DFT results

r2SCAN meta-GGA predicts that a (11-20)-oriented NaLi2LaP2 surface in P-3m1, no. 164 (thickness t = 10.7 Å) has an ionization energy of 3.91 eV.
PET-OMat-S (machine-learned potential) predicts that hcp Y in P63/mmc has a volume of 32.9 Å³ per atom. Measurements on it find a volume of 33.01 Å³/atom (diffraction).
HSE06 hybrid DFT gives Cd_Ge in thortveitite-type In2Ge2O7 in C2/m, no. 12 (1 in every 6 substituted) a lattice constant a of 6.483 Å, a lattice constant b of 9.170 Å, a lattice constant c of 5.050 Å, a mean distance from the doped site to its 4 nearest neighbours of 2.114 Å and a change in volume per atom of 2.803 %.
r2SCAN+rVV10+SOC gives Te substituting for Bi in Bi2Ge3O9 in P63/m (1 in 4) a calculated widest gap near the Fermi level of 3.377 eV and a calculated gap between filled and empty levels of 0.000 eV.
r2SCAN+SOC predicts that V_Pt⁰ (next to 3 Au, 6 Cu and 3 Pt) in Pt3Au2Cu4 in C2/m, no. 12 (36-atom cell, chemical potentials of the pure elements) (remark: doubtful: it includes the strain energy of another functional's geometry) has a formation energy of 1.03 eV.
r2SCAN meta-GGA predicts that V_As⁰ (3-fold site) in AlB5P4As2 in P3m1, no. 156 (36 atoms per supercell) has a calculated gap between filled and empty levels of 0.000 eV.
vdW-DF3-opt2 gives perovskite RbCuF3 in I4/mcm, no. 140 a calculated band gap of 0.00 eV.
r2SCAN meta-GGA gives a neutral O vacancy (site 1 of 8) in Mg5Zn3O8 in P3m1 (48-atom cell) a mean outward shift of the defect site's first shell of neighbours of -0.096 Å and a largest shift of a host atom of 0.172 Å.
PET-MAD-S 1.6 (machine-learned potential) predicts that GaAl4P2As3 in I-4m2, no. 119 (remark: without LO-TO splitting) has a highest zone-center phonon of 438 cm⁻¹.
DFT (PBEsol) predicts that CeS2 in P4/nmm has a volume of 20.1 Å³ per atom. Experimentally, CeS2 (Pnma) has a volume of 22.42 Å³/atom (diffraction).
MACE-MPA-0 (machine-learned potential) predicts that the (100) surface of ZnO in Pbca (8.2 Å film) has a surface energy of 0.54 J/m².
DFT (PBEsol) predicts that a (110)-oriented Ca2MgAu surface in P4/mmm, no. 123 (thickness t = 7.6 Å) has a work function of 2.86 eV.
HSE06 hybrid DFT gives V_O⁰ in LiAc2FeO6 in Fm-3m, no. 225 (40 atoms per supercell) (remark: not the ground state) a calculated widest gap near the Fermi level of 0.892 eV, a calculated gap between filled and empty levels of 0.000 eV, a net spin moment of the cell of 12 μB and a largest spin moment on one atom of 3.276 μB.
DFT (PBEsol) predicts that BaCrS3 in P63/mmc, no. 194 has a lattice constant a of 6.582 Å and a lattice constant c of 5.480 Å.
HSE06 hybrid DFT predicts that Au_Sn⁰ (next to 2 Sn) in Sr3AuSn3 in P-1, no. 2 (28-atom cell, chemical potentials of the pure elements) (remark: doubtful: it includes the strain energy of another functional's geometry) has a formation energy of 0.49 eV.
r2SCAN meta-GGA gives Mn substituting for Sc in Sc2V2O7 in C2/m (1 in 6) a lattice constant a of 6.249 Å, a lattice constant b of 8.903 Å, a lattice constant c of 5.079 Å, a mean distance from the doped site to its 6 nearest neighbours of 2.129 Å and a change in volume per atom of -0.502 %.
DFT (PBEsol) gives Cd2GePbAs4 in Fmm2, no. 42 a volume of 27.1 Å³ per atom.
r2SCAN meta-GGA gives Td-WTe2 a density of states within about 0.4 eV of the Fermi level of 0.220 states/eV per atom.
HSE12s gives a (110)-oriented HfPd2Au surface in P4/mmm, no. 123 (thickness t = 7.3 Å) a work function of 4.52 eV.
r2SCAN meta-GGA predicts that a (100)-oriented KCeSe4 surface in P4/nbm, no. 125 (thickness t = 9.4 Å) has an electron affinity of 3.65 eV.
HSE06 hybrid DFT predicts that a neutral Zn vacancy (next to 2 Co) in ZrCoZn4 in Pmma (24-atom cell, from the pure elements) (remark: doubtful: it includes the strain energy of another functional's geometry) has a formation energy of 1.41 eV.
HISS gives AgCuO2 in P21/c, no. 14 a calculated band gap of 1.40 eV.
r2SCAN meta-GGA gives a (110) surface slab of MoRu2Al (thickness ≈ 8 Å, Pt substituted for the outermost Ru) a work function of 4.76 eV.
HSE06 hybrid DFT predicts that a (101)-oriented BaMn2Ge2 surface in I4/mmm, no. 139 (thickness t = 7.7 Å) (remark: doubtful) has a work function of 3.47 eV.
DFT (PBEsol) gives Fe3CoPtNi in Amm2, no. 38 a calculated band gap of 0.00 eV.
vdW-DF2 predicts that Zr2In9 in P-3m1, no. 164 has a density of states within about 0.4 eV of the Fermi level of 0.456 states/eV per atom.
vdW-DF3-opt2 gives a neutral Sc vacancy (site 4 of 6) in Sc6InAlN8 in Cm (32-atom cell, from the pure elements) (remark: doubtful: it includes the strain energy of another functional's geometry) a formation energy of 9.25 eV.
SG4 predicts that W_Mo (next to 4 S and 2 Se) in Mo3VS4Se4 in Imm2, no. 44 (1 in every 6 substituted) has a density of states within about 0.4 eV of the Fermi level of 0.309 states/eV per atom.
SevenNet-0+D3(BJ) (machine-learned potential) gives SrPb2Zr3F18 in Immm, no. 71 a formation energy of -3.35 eV per atom.
DD-r2SCANH predicts that V_Sb⁰ in Cs2AuSb in Cmcm, no. 63 (32 atoms per supercell) has a calculated widest gap near the Fermi level of 0.874 eV, a net spin moment of the cell of 1 μB and a largest spin moment on one atom of 0.029 μB.
r2SCAN meta-GGA predicts that V_Hg⁰ (site 1 of 3) in CdHg3ZnSe5 in Imm2, no. 44 (30 atoms per supercell) has a mean outward shift of the defect site's first shell of neighbours of -0.244 Å and a largest shift of a host atom of 0.248 Å.
HSE06 hybrid DFT predicts that a (100)-oriented Sc5SiSe4 surface in I4/m, no. 87 (thickness t = 17.1 Å) has a density of states within about 0.2 eV of the Fermi level of 0.341 states/eV per atom.